Simulation summary

1. monoclinic Y2C3N6 (space group C2/m), cadmium atom occupying an yttrium lattice site (Cd_Y), on 1 of 8 sublattice sites: HISS (remark: doubtful: the cell isn't fully relaxed) calculated largest spacing between adjacent energy levels near the Fermi level 2.784 eV, calculated electronic gap between occupied and empty levels 1.325 eV, total spin moment m_s of the cell 1 μ_B, largest on-site spin moment 0.259 μ_B
2. Na2ThP2 (space group P-3m1): r²SCAN calculated largest spacing between adjacent energy levels near the Fermi level 1.726 eV, calculated electronic gap between occupied and empty levels 1.726 eV
3. Re3Cl8F (space group C2/m), middle pair: GW (G₀W₀@r²SCAN) (remark: doubtful: the cell may not be fully relaxed) calculated largest spacing between adjacent energy levels near the Fermi level 2.072 eV, calculated electronic gap between occupied and empty levels 2.072 eV
4. monoclinic CaCuF5 (space group C2/c), oxygen atom occupying a fluorine lattice site (O_F) (site 1 of 3), 10% O-doped: r²SCAN+D3(BJ)-ATM (remark: not the ground state; doubtful: the run may have ended in a false, metastable or unconverged electronic or spin state) calculated largest spacing between adjacent energy levels near the Fermi level 4.935 eV, calculated electronic gap between occupied and empty levels 0.354 eV
5. orthorhombic MgFeAlO4 (space group Imma), chlorine atom occupying an oxygen lattice site (Cl_O) (next to 2 Al, 1 Fe and 1 Mg), on 1 of 16 sublattice sites: TASK calculated largest spacing between adjacent energy levels near the Fermi level 2.288 eV, calculated electronic gap between occupied and empty levels 0.000 eV
6. MgCd5ZnTe7 (space group R3m): LDA calculated largest spacing between adjacent energy levels near the Fermi level 0.541 eV, calculated electronic gap between occupied and empty levels 0.541 eV
7. tetragonal NaLiPo (space group P4/nmm), neutral polonium vacancy (V_Po), cell size N_atoms = 24: r²SCAN calculated largest spacing between adjacent energy levels near the Fermi level 0.551 eV, calculated electronic gap between occupied and empty levels 0.408 eV
8. In2Al3P2As3 (space group Cm), Sn substituting for Al (next to 1 As and 3 P), 1 in 15: HSE calculated largest spacing between adjacent energy levels near the Fermi level 1.643 eV, calculated electronic gap between occupied and empty levels 0.000 eV
9. orthorhombic Ba2ScTaO6 (space group Amm2), neutral native oxygen interstitial (O_i), cell size N_atoms = 30: HSE (remark: doubtful: the cells may differ in a second way, such as a distortion that only some of them made, so their differences needn't come from the stated change) calculated largest spacing between adjacent energy levels near the Fermi level 2.615 eV, calculated electronic gap between occupied and empty levels 2.615 eV [lab value: undoped Ba2ScTaO6 (Fm-3m): band gap 4.66 eV (powder, diffuse reflectance)]
10. orthorhombic K2HN3C3O3 (space group Cmcm), neutral carbon vacancy (V_C) (site 1 of 2), cell size N_atoms = 24: HSE calculated largest spacing between adjacent energy levels near the Fermi level 4.764 eV, calculated electronic gap between occupied and empty levels 4.764 eV [lab value: undoped K2HN3C3O3 (Cmcm): optical gap 4.94 eV (UV absorption cut-off edge)]
11. rhombohedral Mn2FeTaO6 (space group R3), neutral antisite manganese on the iron sublattice (Mn_Fe), cell size N_atoms = 40: r²SCAN calculated largest spacing between adjacent energy levels near the Fermi level 0.392 eV, calculated electronic gap between occupied and empty levels 0.392 eV
12. monoclinic SrO6Br2 (space group Cc), sulfur atom occupying an oxygen lattice site (S_O) (site 6 of 6), on 1 of 24 sublattice sites: DD-RSH-CAM calculated largest spacing between adjacent energy levels near the Fermi level 6.275 eV, calculated electronic gap between occupied and empty levels 6.275 eV
13. NiWO4 (space group P2/c): HSE (remark: not the ground state) calculated largest spacing between adjacent energy levels near the Fermi level 3.611 eV, calculated electronic gap between occupied and empty levels 3.611 eV, largest on-site spin moment 1.757 μ_B [lab value: band gap 2.97 eV (wolframite), ordered moment 2.25 μB (for Ni, by neutron diffraction, on a single crystal)]
14. trigonal Cd3ZnS4 (space group P3m1), tellurium atom occupying a sulfur lattice site (Te_S) (site 5 of 8), on 1 of 24 sublattice sites: HSE03 calculated largest spacing between adjacent energy levels near the Fermi level 2.022 eV, calculated electronic gap between occupied and empty levels 2.022 eV
15. Ca3Y3AgS8 (space group R-3m): RS-DDH calculated largest spacing between adjacent energy levels near the Fermi level 1.371 eV, calculated electronic gap between occupied and empty levels 1.371 eV
16. monoclinic CuFeI4 (space group C2), neutral iodine vacancy (V_I) (site 2 of 2), cell size N_atoms = 36: HSE (remark: doubtful) calculated largest spacing between adjacent energy levels near the Fermi level 1.388 eV
17. rhombohedral SrBi2SnO6 (space group R3), indium atom occupying a tin lattice site (In_Sn), on 1 of 4 sublattice sites: HSE calculated largest spacing between adjacent energy levels near the Fermi level 3.528 eV, calculated electronic gap between occupied and empty levels 0.000 eV
18. gray selenium, molybdenum on a lattice site (Mo_Se), 5.56% Mo-doped: DSH calculated largest spacing between adjacent energy levels near the Fermi level 0.392 eV, total spin moment m_s of the cell 1.978 μ_B, largest on-site spin moment 1.995 μ_B [lab value: undoped Se (hexagonal selenium, P3121): band gap 1.8 eV (quoted experimental value)]
19. Ta3N5 (space group Cmcm), Sn substituting for Ta (site 2 of 2), 16.7% Sn: TASK calculated largest spacing between adjacent energy levels near the Fermi level 2.224 eV, calculated electronic gap between occupied and empty levels 0.000 eV
20. Pb2Ti4O9F2 (space group C2/m), neutral O vacancy (site 3 of 5), 34-atom cell: HSE calculated largest spacing between adjacent energy levels near the Fermi level 3.079 eV, calculated electronic gap between occupied and empty levels 0.378 eV [lab value: undoped Pb2Ti4O9F2 (C2/m): band gap 3.0 eV (powder, UV-visible diffuse reflectance)]
21. rhombohedral RbTlS2O8 (space group R32), tellurium atom occupying a sulfur lattice site (Te_S), on 1 of 8 sublattice sites: r²SCAN+D3(BJ) calculated largest spacing between adjacent energy levels near the Fermi level 2.488 eV, calculated electronic gap between occupied and empty levels 2.488 eV
22. orthorhombic BaSr3O4 (space group Cmmm): GW (G₀W₀@PBE) calculated largest spacing between adjacent energy levels near the Fermi level 4.063 eV, calculated electronic gap between occupied and empty levels 4.063 eV
23. Sr4IrO6 (space group R-3c): HSE calculated largest spacing between adjacent energy levels near the Fermi level 2.334 eV, calculated electronic gap between occupied and empty levels 1.102 eV, largest on-site spin moment 0.699 μ_B
24. orthorhombic MgCd3Se2Te2 (space group Cmm2): HSE calculated largest spacing between adjacent energy levels near the Fermi level 1.714 eV, calculated electronic gap between occupied and empty levels 1.714 eV